First-principles data

C2CuK [P4/mmm]
functional: PBEsol+D3
volume: 21.4 Å³ per atom
observed: C2CuK (P42/mmc): volume 22.92 Å³/atom (diffraction)